DFT results

When AgAuF4 in Immm is calculated with r2SCAN+rVV10, the hole density of states mass is 10 m_e, the effective density of valence states at 300 K is 8.2e+20 per cm³ and the distance to the next valence band is 0.09 eV.
When Ca2Pd12Si7 in P-3 is calculated with r²SCAN, the reflectance (450 nm) is 51 %, the reflectance (550 nm) is 51 %, the reflectance (633 nm) is 56 % and the reflectance (650 nm) is 57 %.
We ran r²SCAN on CaZn3Al in No. 107 and found that its states at the Fermi level is 0.39 per eV per atom.
We ran r²SCAN on Rh5Al2As in No. 55 and found that its interband ε2 (3 eV) is 13 and its interband ε2 (5 eV) is 7.3.
When PtSbS in Pca21 is calculated with HSE, the calculated band gap is 0.00 eV. In the lab, PtSbS (P213) shows a band gap of 0 eV (a metal, no gap).
We ran r2SCAN+rVV10 on Ca(OH)2 in No. 164 and found that its bulk modulus is 43 GPa. Measurements on Ca(OH)2 (P-3m1) find a bulk modulus of 33 GPa.
When LaRu2In2B in No. 123 is calculated with r²SCAN, the mean Bader charge (La) is 1.50 e, the mean Bader charge (Ru) is -0.49 e, the mean Bader charge (In) is -0.06 e and the mean Bader charge (B) is -0.40 e.
When La3NiAl in No. 136 is calculated with r²SCAN, the states at the Fermi level per eV per atom of its element (La 5d) is 0.83, the states at the Fermi level per eV per atom of its element (La 4f) is 0.11, the states at the Fermi level per eV per atom of its element (Ni 3d) is 0.31 and the states at the Fermi level per eV per atom of its element (Al 3p) is 0.41.
When BaCu2AlS4 in No. 23 is calculated with r²SCAN, the mean Bader basin volume (Ba) is 25.7 Å³, the mean Bader basin volume (Cu) is 15.1 Å³, the mean Bader basin volume (Al) is 5.1 Å³ and the mean Bader basin volume (S) is 29.1 Å³.
When BaBSe3 in No. 14 is calculated with r2SCAN+rVV10, the nearest neighbours (B–Se) is 1.91 Å and the nearest neighbours (Ba–Se) is 3.32 Å.
We ran r²SCAN on Pt2SnSe3 in No. 164 and found that its electrons per atom (filled shells, Pt 5d) is 8.7, its band centre from the Fermi level (filled shells, Pt 5d) is -4.17 eV, its electrons per atom (filled shells, Sn 5s) is 1.8, its band centre from the Fermi level (filled shells, Sn 5s) is -7.09 eV, its electrons per atom (filled shells, Sn 5p) is 2.1 and its band centre from the Fermi level (filled shells, Sn 5p) is -3.90 eV.
We ran r²SCAN on Sr2CuInO3S in No. 129 and found that its electrons per atom (filled shells, O 2p) is 5.2, its band centre from the valence band top (filled shells, O 2p) is -3.15 eV, its electrons per atom (filled shells, S 3p) is 5.1 and its band centre from the valence band top (filled shells, S 3p) is -3.67 eV.
We ran r²SCAN on Hf6IrBi2 in P-62m and found that its reflectance (450 nm) is 51 %, its reflectance (550 nm) is 54 %, its reflectance (633 nm) is 56 % and its reflectance (650 nm) is 56 %.
We ran r2SCAN+U on Ba4NiRe2O12 in No. 166 and found that its formation energy is -2.56 eV per atom.
We ran r2SCAN+rVV10 on RbSn3As3 in No. 62 and found that its hole mass (along c) is 0.34 m_e, its hole mass (along b) is 0.54 m_e and its hole mass (along a) is 1.4 m_e.
When RbSn2VF8 in No. 2 is calculated with r2SCAN+U+rVV10, the electron mass (at 13° from [1−10]) is 14 m_e and the electron mass (at 23° from a) is 44 m_e.